Ba5Ga5Sn [No. 187], (0001) face
functional: RPBE
energy of carbon adsorption with the revised Perdew–Burke–Ernzerhof (RPBE) functional: 3.29 eV

KAlTe2 [No. 140], (110) face
functional: band alignment in G0W0 (on r2SCAN's bands)
remark: about 2.2 eV less on a face of like energy
height of the G0W0 conduction band minimum above the proton reduction level at pH 7: 2.70 eV

Li2CuSn [No. 216]
functional: r2SCAN+rVV10
B0: 60 GPa

tetragonal BaMoO4
functional: PBEsol, Reuss's bound at 300 K
PBEsol Reuss bulk modulus KR at 300 K: 59.2 GPa
experiment: bulk modulus 56 GPa (scheelite, high-pressure synchrotron powder X-ray diffraction)

ordered Hf0.5Zr2.5N2 [No. 12]
functional: r2SCAN
shear modulus: 95 GPa
modulus of elasticity in tension: 245 GPa

NiAl15Ge16O48 [No. 5]
functional: r2SCAN
V/N: 11.7 Å3/atom

Sc4C2Cl5 [No. 12]
functional: r2SCAN+rVV10
density: 3.04 g/cm³
decomposition energy ΔEd (compound minus competing phases): 105 meV/atom
atomisation energy per atom: 5.38 eV atom⁻¹
total DOS at the Fermi energy: 0.17 per eV per atom

Y6Tl3O2 [No. 139]
functional: r2SCAN+rVV10
shear modulus: 37 GPa
modulus of elasticity in tension: 96 GPa

TaW7 [Im-3m]
functional: r2SCAN+rVV10
formation energy from the elements: -0.06 eV atom⁻¹

Zn2SiO4 [I-42d]
functional: HSE06
magnetic moment per atom: 0.00 Bohr magnetons per atom

TaTe3 [No. 63]
functional: r2SCAN+D4
formation energy from the elements: -0.33 eV atom⁻¹

chalcopyrite MgSiAs2 [No. 122]
functional: an optimally tuned hybrid (PBE-based)
tuned amount of Fock exchange in the short range: 28.8 %
spread of the Wannier function used for tuning: 3.30 Å²